Computed values

MACE-MPA-0 (machine-learned potential) predicts that tetragonal MgTiO3 (space group I4/mcm) (remark: without LO-TO splitting) has a maximum zone-center phonon frequency (no LO-TO splitting) of 883 1/cm. Experimentally, MgTiO3 (R-3) has a highest zone-centre phonon of 714 cm⁻¹ (powder, 293 K, Raman spectroscopy).